Simulation summary

1. niobium phosphide (NbP) (I4<sub>1</sub>md): PET-MAD-S 1.6 (machine-learned potential) volume per atom 16.0 Å^3/atom
2. Al4As3Sb (Cm), (010) surface, 8.2 Å film: MACE-MPA-0+D3(BJ) (machine-learned potential) surface energy σ 0.81 J m-2
3. Ge<sub>4</sub>STe<sub>2</sub>Se, 2D form: LDA formation energy from the elements -0.05 eV/atom
4. Zn<sub>2</sub>MgO<sub>3</sub> (P3m1): r2SCANh calculated max. energy gap near E<sub>F</sub> 2.501 eV, calculated HOMO-LUMO gap 2.501 eV [measured: Zn2MgO3 (alloy, P63mc): band gap 3.99 eV (film, optical transmission)]
5. MoWO<sub>6</sub> (P4mm), Nb substitutional on Mo (Nb<sub>Mo</sub>), substituted fraction x = 1/4: GGA-PBE substitution energy E<sub>sub</sub> -0.88 eV
6. C40 NbSi2 (P6222), (0001) surface, 10.9 Å film: LDA (remark: doubtful: it includes the strain energy of another functional's geometry) surface energy σ 2.61 J m-2
7. Sc2CSe (R-3m), (11-20) surface, 7.0 Å film: GGA-PBEsol (remark: doubtful: it includes the strain energy of another functional's geometry) surface energy σ 1.56 J m-2
8. NbVC<sub>2</sub> (P4/mmm), (110) slab, 8.7 Å thick film: GGA-PBE mean distance to the closest neighbouring atom 2.075 Å, slab thickness between the outermost nuclei 6.625 Å, smallest interatomic separation 1.938 Å
9. Pt<sub>4</sub>Ta<sub>4</sub>S<sub>11</sub>ClSe<sub>4</sub> (P3m1): LDA density of states within about 0.4 eV of the Fermi energy 0.415 states/eV per atom
10. InGaAlAs3 (Imm2), (010) surface, 10.4 Å film: LDA calculated minimum direct band gap 0.919 eV
11. behierite (BTaO<sub>4</sub>): GGA-PBEsol reciprocal of the direction-averaged inverse hole effective mass 1.813 m0
12. WCuSrBaO<sub>6</sub> (I-4): SevenNet-0 (machine-learned potential) Θ<sub>D</sub> (elastic) 344.1 K
13. zinc telluride (ZnTe) (F-43m): PBE+D3 (remark: doubtful: the pseudopotential, basis or grid may have caused an error) highest Gamma-point phonon wavenumber of the calculated cell 156.7 cm-1
14. NbVN2 (P3m1): optB88-vdW density of states within about 0.2 eV of the Fermi energy 0.545 states/eV per atom, Fermi-surface average of v<sub>F</sub> 2.695 10⁵ m/s
15. NaRb<sub>3</sub>H<sub>4</sub> (Pm-3m): LDA (VWN) (remark: doubtful: it includes the strain energy of another functional's geometry) formation energy referenced to the Fm-3m phases of NaH and RbH 64.04 meV atom⁻¹
16. Al<sub>2</sub>Cu<sub>2</sub>Pt (C2/m), (001) slab, 13.4 Å thick film: GGA-PBE workfunction 3.79 eV